Computed values

Ca2SbH (space group P4/nmm) by DFT-r2SCAN → mean electron effective mass 0.49 electron masses
GeSi7 (space group Cm), -2.4% biaxial strain in the (001) plane, other dimensions held by GW (G₀W₀@r2SCAN) → theoretical band gap 0.96 eV
orthorhombic GeS by r2SCANh → theoretical band gap 1.77 eV [experiment: band gap = 1.6 eV]
PdRh2Pt (space group I-4m2) by TM → formation energy 0.02 eV per atom
hexagonal ordered Mo₀.₇₅W₀.₂₅N (space group P-6m2, no. 187), [11-20] axis strained uniaxially by +1.6% by DFT-HSE06 → theoretical band gap 0.00 eV
tetragonal ordered Cd₀.₆Zn₀.₄Te (space group I-4m2, no. 119) by DD-RSH-CAM → theoretical smallest direct gap 1.990 eV [experiment: Cd0.6Zn0.4Te (alloy, F-43m): band gap = 1.84 eV (film, 4.5 K, exciton photoluminescence plus binding energy)]
Ti2PdSi2 (space group Immm) by PET-OMAD-S (machine-learned potential) → shear modulus (Hill average) 82.36 GPa, Young's modulus (Hill average) 209.1 GPa, Poisson's ratio (Hill average) 0.270, longitudinal speed of sound in a polycrystal 6.684 km/s, transverse speed of sound in a polycrystal 3.754 km/s, elastic Debye temperature 507.9 K
hexagonal N₂Nb₄SSn (space group P-6m2, no. 187) by DFT-PBEsol → lowest optical phonon at the zone centre (negative if imaginary) 77.86 cm⁻¹
tetragonal Ca₄O₅Zn (space group I4, no. 79), [001]–[110] shear strain: +5.4% by DFT-HSE06 (remark: without LO-TO splitting) → highest zone-center phonon frequency 455 cm⁻¹
tetragonal AgMgP (space group P4/nmm, no. 129) by DFT-r2SCAN (remark: without LO-TO splitting) → highest zone-center phonon frequency 328 cm⁻¹
monoclinic AlIrMo₄Nb₂ (space group Pm, no. 6) by TPSS (remark: doubtful: it includes the strain energy of another functional's geometry) → formation energy -0.21 eV per atom
trigonal Ge₂LaMgZn₂ (space group P-3m1, no. 164) by DFT-PBEsol → formation energy -0.46 eV per atom
AgIn3Sb2Te2 (space group P-4m2) by PET-OMAD-S+D3(BJ) (machine-learned potential) → volume 32.6 Å³ per atom
Fe4CoNiB4 (space group C2/m) by PBEsol+SOC → density of states within about 0.4 eV of the Fermi level 0.946 states/eV per atom, largest spin moment on one atom 1.622 μB, largest orbital moment on one atom, in size 0.085 μB
tetragonal CuInSc₂ (space group P4/mmm, no. 123) by BLYP → formation energy -0.34 eV per atom
Nb2Ga5Pd (space group C222) by MACE-MPA-0 (machine-learned potential) → volume 15.8 Å³ per atom
tetragonal GeMg₂N₄Si (space group I-4, no. 82) by TASK (remark: doubtful) → hole mass (harmonic mean over directions) 1.455 m_e
hexagonal Cu₃Mo₂Ni (space group P-6m2, no. 187) by PET-OMat-S (machine-learned potential) → volume 13.2 Å³ per atom
cubic InPt₂Zr (space group Fm-3m, no. 225) by LDA (VWN) → theoretical band gap 0.00 eV
In4NAs2P (space group P3m1) by PET-MAD-S 1.6 (machine-learned potential) → lowest optical phonon at the zone centre (negative if imaginary) 37.26 cm⁻¹
CsAg2Cl2I (space group P21/m) by DSH → theoretical band gap 4.95 eV
cubic RhRu₆Ti (space group Fm-3m, no. 225) by DFT-PBEsol → density of states within about 0.2 eV of the Fermi level 0.976 states/eV per atom, shear modulus (Hill average) 158.6 GPa, Young's modulus (Hill average) 405.4 GPa, elastic constant C11 443.0 GPa, elastic constant C12 235.8 GPa, elastic constant C44 210.9 GPa
orthorhombic GeHfO₈Si₂ (space group Cmmm, no. 65) by DFT-PBEsol → mean electron effective mass 0.42 electron masses
rhombohedral ordered GeSe₀.₅Te₀.₅ (space group R3m, no. 160), +3% biaxial strain in (0001), no Poisson relaxation by rev-vdW-DF2 → theoretical band gap 0.62 eV
tetragonal Cd₄Se₅Sn (space group I4/mmm, no. 139) by MACE-MPA-0 (machine-learned potential) (remark: without LO-TO splitting) → highest zone-center phonon frequency 141 cm⁻¹
cubic HgK₂Te (space group Fm-3m, no. 225) by PET-OMat-S+D3(BJ) (machine-learned potential) → longitudinal speed of sound in a polycrystal 2.576 km/s, transverse speed of sound in a polycrystal 1.526 km/s, elastic Debye temperature 154.8 K
rhombohedral Al₄As₇Ga₄N (space group R3m, no. 160), in the In₄Al₄NAs₇ lattice by DFT-PBEsol → theoretical band gap 0.00 eV
ScNbMoGa (space group P4mm) by HISS → volume 17.6 Å³ per atom
Pb3HgS2Te2 (space group P3m1) by DFT (LDA) → volume 34.0 Å³ per atom
HfNi2Cu (space group P4/mmm) by DFT-HSE06 → density of states within about 0.2 eV of the Fermi level 0.216 states/eV per atom, mean Fermi velocity 7.908 10⁵ m/s
TaSnS3Te (space group P3m1) by HSE06+D3(BJ) → volume 21.1 Å³ per atom
3R-MoSe2 (space group R3m), -2.4% uniaxial strain along [0001] by PBEsol+DMFT → largest lasting moment of a d shell in the paramagnet 0.013 μB, largest instantaneous moment of a d shell 1.757 μB